Simulation summary

1. Cs₂GeCl₃I₃ (space group R3m), under uniaxial strain of +0.75% in the [0001] direction: PET-OMAD-S (machine-learned potential) cell volume per atom 37 A^3/atom
2. Pd₃Li₂SO₈ (space group R-3m): PBE cell volume per atom 11 A^3/atom
3. Sb2WO6 (space group Aea2), -1% biaxial strain in the (010) plane: PET-OMat-S (machine-learned potential) (remark: doubtful: it relaxed to a cell whose proportions differ from the given one's by over 8%) cell volume per atom 14 A^3/atom; vs experiment: unstrained Sb2WO6 (P-1): volume = 14.04 Å³/atom (295 K, diffraction)
4. cadmium antimonide (CdSb) (space group Pbca): PBE cell volume per atom 30 A^3/atom; vs experiment: volume = 28.46 Å³/atom (diffraction)
5. WTaS₄ (space group P-6m2), under uniaxial strain of +0.8% in the [11-20] direction: PBE+D3(BJ) cell volume per atom 18 A^3/atom
6. AuInTe2 (space group P3m1): PBEsol cell volume per atom 33 A^3/atom
7. SnSi₂O₆ (space group C222), biaxially strained by +4.5% in the (001) plane: rigid-ion Morse (force field) cell volume per atom 17 A^3/atom
8. Be₂Li₂CTe (space group P4mm), under 5 GPa pressure: PBE cell volume per atom 12 A^3/atom